crystal & space group & case & functional & remark & result & lab value \\
\hline
Hf2NbC3 & P-3m1 & - & DFT (r2SCAN) & - & ρ 11.16 g/cm^3; formation energy ΔEcp relative to the most competing phases 12 meV atom⁻¹; energy of cohesion 7.94 eV atom⁻¹; N(EF) 0.17 per eV per atom & - \\
potassium manganate & Pnma & - & r²SCAN+U & - & mean atomic volume 16.3 A^3/atom & volume 16.65 Å³/atom (diffraction) \\
Zr8N5(201) surface & P-4m2 & - & DFT (r2SCAN) & - & surface energy 2.01 J m⁻² & - \\
tetragonal yttrium disilicide & - & - & r²SCAN+rVV10 & - & G 22 GPa; E 60 GPa & - \\
Sc3AsTe3 & P21/m & (001) surface & RPBE & - & DFT (RPBE) adsorption energy for H* 0.58 eV; RPBE adsorption energy of OH -0.06 eV; RPBE adsorption energy difference ΔE_H − ΔE_OH 0.64 eV & - \\
BiGa2P & I-42d & Al_i & a hydrogen-like model (on r²SCAN+rVV10's band mass) & a hydrogen-like estimate & depth of the donor charge transition level from the CBM 0.00 eV & - \\
Zn2Ta2O7 & C2/m & - & r²SCANh & - & net magnetic moment μ 0.00 μB/atom & - \\
Ti3Hf(11-20) surface & P6/mmm & - & r²SCAN+rVV10 & - & surface energy 2.28 J m⁻² & - \\
MnHfSb2(01-11) surface & P-3m1 & - & DFT (r2SCAN) & - & ΔE_O* (r2SCAN) -0.156 eV & - \\
beta-thorium silicate & - & - & r²SCAN+rVV10 & - & G 74 GPa; E 193 GPa & - \\
Sn2Rb2O3(0001) surface & R-3m & - & band alignment (HSE06, as a correction to r²SCAN+rVV10) & - & HER driving force of conduction-band electrons at pH 7 from HSE06 2.98 eV; HSE06 driving force for water oxidation at pH 7 -2.66 eV; limiting overpotential available for splitting neutral water on the most stable crystal face at the HSE06 level -2.66 eV & - \\
Ga2CuZr & P4/mmm & - & DFT (r2SCAN) & - & G 71 GPa; E 179 GPa & - \\